Calculated properties

DFT-r2SCAN gives the (211) surface of GdMoB4 (space group Pbam) a surface energy of 2.46 J m-2.
G0W0 with spin-orbit coupling gives rhombohedral lead metaniobate (space group R3m, no. 160) a computed band gap of 4.21 eV.
DFT-r2SCAN gives rhombohedral IrFe3Si4 (space group R3, no. 146) a shear modulus of elasticity of 111 GPa and an E-modulus of 281 GPa.
DFT-HSE06 gives 2H-molybdenum disulphide (space group P63/mmc, no. 194) a computed direct band gap of 2.12 eV and a computed band-gap energy (incl. SOC) of 1.43 eV.
DFT-r2SCAN predicts that Mg3ZnTe4 (space group I-42m) has a volume per atom of 32.5 Å³ per atom.
DFT-r2SCAN predicts that trigonal AlFe2Dy (space group P-3m1, no. 164) has a shear modulus of elasticity of 58 GPa and an E-modulus of 145 GPa.
r2SCAN, from the Fermi surface predicts that cubic Ir2Lu (space group Fd-3m, no. 227) has a mean free-carrier plasma frequency ω_pl of 2.71 eV.
r2SCAN+rVV10 predicts that the (310) surface plane of orthorhombic AgNa2P (space group Cmcm, no. 63) has a surface energy of 0.71 J m-2.
r2SCAN+rVV10 gives tetragonal BiNd2 (space group I4/mmm, no. 139) a ΔE_f of -0.87 eV atom⁻¹.
DFT-r2SCAN predicts that monoclinic Al7Ag4 (space group C2/m, no. 12) has a theoretical density of 5.74 g/cm³, an energy relative to competing phases of 17 meV per atom, a cohesive energy (E_coh) of 3.34 eV atom⁻¹ and a density of states at the Fermi level of 0.30 per eV per atom.
DFT-HSE06 gives quicklime (CaO) (remark: or more) a smallest HSE06-calculated vertical energy difference between the electron band and the next band near the CB edge of 3 eV.
a learned potential, on slabs that it relaxed and DFT didn't predicts that tetragonal magnesium acetylide (MgC2) (space group P42/mnm, no. 136) (face: (0 0 1)) has an average surface energy of the equilibrium crystal shape from slabs relaxed with a machine-learned potential rather than DFT of 0.72 J m-2, a Wulff area fraction of the main facet family from slabs relaxed with a machine-learning potential but not with DFT of 51 %, a Wulff shape flatness (MLIP-relaxed slabs, no DFT relaxation) of 1.74, a Wulff shape elongation (MLIP-relaxed slabs, no DFT relaxation) of 1, a sphericity Ψ of the Wulff construction from slabs optimized with a machine-learned interatomic potential and not with DFT of 0.86 and a proportion of the equilibrium habit covered by {001} faces, based on MLP-relaxed slabs without DFT re-relaxation of 39.9 %.
DFT-r2SCAN predicts that tetragonal YSi3 (space group I4/mmm, no. 139) has a shear modulus of elasticity of 54 GPa and an E-modulus of 136 GPa.
DFT-HSE06 gives trigonal BaGeTeO6 (space group P312, no. 149) a computed band gap of 5.07 eV.
r2SCAN+U+rVV10 predicts that monoclinic Mn2Bi3O6Cl (space group P2/c, no. 13) has a theoretical density of 6.99 g/cm³ and an energy relative to competing phases of 56 meV per atom.
DFT-r2SCAN predicts that YPt2Zn3 (space group P6/mmm) has a K_0 of 137 GPa.
HSE06+D3 predicts that CuAu-ordered GaAlAs2 (space group P-4m2) has a volume per atom of 22.1 Å³ per atom.
DFT-r2SCAN predicts that tetragonal uranium disilicide (USi2) (space group I41/amd, no. 141) has a ΔE_f of -0.42 eV atom⁻¹. When it is measured, the formation enthalpy is -128.1 kJ/mol, or -0.4425 eV/atom (tellurium reaction calorimetry).
DFT-r2SCAN gives tetragonal Fe5ZrSi3 (space group P4/mmm, no. 123) a ΔE_f of -0.40 eV atom⁻¹.
the study of a defect (r2SCAN, against HSE06's band edges) gives lithium in an interstitial position in monoclinic SnCdCu2Se3S (space group Cm, no. 8) a mid-gap defect formation energy in the most favourable chemical-potential limit of 0.60 eV and an energy to form the interstitial from its elemental reservoir at a mid-gap Fermi level of -1.29 eV.
r2SCAN+rVV10, against HSE06's band edges gives interstitial H in RbBa2As5 (space group Cmc21) a deepest defect energy level (above the VBM or below the CBM, whichever is closer) of 0.29 eV, a donor ionisation energy (E_C − E_D) of 0.58 eV, an energy of the defect's acceptor level (E_VBM = 0) of 0.29 eV and a formation energy of H_i⁺ at the VBM of 1.07 eV.
r2SCAN, harmonic predicts that Gd2BiO2 (space group I4/mmm) has a lowest zone-centre optical mode frequency calculated with r2SCAN (negative if imaginary) of 55 cm-1, a r2SCAN maximum zone-center phonon frequency without the nonanalytic correction of 510 cm-1, an ω_min at cell-doubling q-points (r2SCAN, negative if imaginary) of 32 cm-1, a r²SCAN minimum phonon frequency (negative if imaginary, otherwise set to 0) of 0 cm-1, a maximum phonon wavenumber at the r2SCAN level of 583 cm-1 and a r²SCAN mean phonon frequency of 232 cm-1.
BEEF-vdW against the same mixture relaxed again predicts that cubic Pt3Zr3Sb4 (space group I-43d, no. 220) (compare: mixture) has an E(compound) − E(competing-phase mixture) in BEEF-vdW of 50 meV per atom.
DFT-PBEsol predicts that monoclinic Sc8SbSi7O28 (space group Cm, no. 8) has a volume per atom of 11.7 Å³ per atom.
RPBE predicts that the (210) surface plane of monoclinic SnPd2As (space group P21/c, no. 14) has a RPBE adsorption energy of H of 0.28 eV.
DFT-r2SCAN gives Mg16Cr7AsN24 (space group Pm) (remark: the magnetic order is undecided) a net spin moment of 0.15 μB per atom.
the study of adsorption in BEEF-vdW (on RPBE's structures) gives the (001) surface plane of orthorhombic Pd5Li2Si (space group Cmcm, no. 63) (slab: large) a BEEF-vdW ensemble spread of the H* binding energy of 0.13 eV, a BEEF-vdW ensemble spread of the S* binding energy of 0.21 eV and a BEEF-vdW ensemble standard deviation of E_ads(H) − E_ads(S) of 0.13 eV.
DFT-HSE06 gives MgGa2SiN4 (space group Pmn21) a computed band gap of 4.45 eV.
DFT-r2SCAN gives orthorhombic Ni2Mn2GeSi (space group Pmc21, no. 26) a theoretical density of 7.21 g/cm³, an energy relative to competing phases of 9 meV per atom, a cohesive energy (E_coh) of 4.47 eV atom⁻¹ and a density of states at the Fermi level of 0.33 per eV per atom.
DFT-HSE06 predicts that orthorhombic InKSb4 (space group Pnma, no. 62) has a computed direct band gap of 0.73 eV and a computed band-gap energy (incl. SOC) of 0.58 eV.
r2SCAN+rVV10 gives paraelectric LiNbO3 (space group R-3c) a volume per atom of 10.6 Å³ per atom. In experiments on it, the volume is 10.29 Å³/atom (diffraction).
DFT-r2SCAN predicts that the (211) surface plane of CuAl2-type NiTa2 (no spin) has a surface energy of 2.78 J m-2.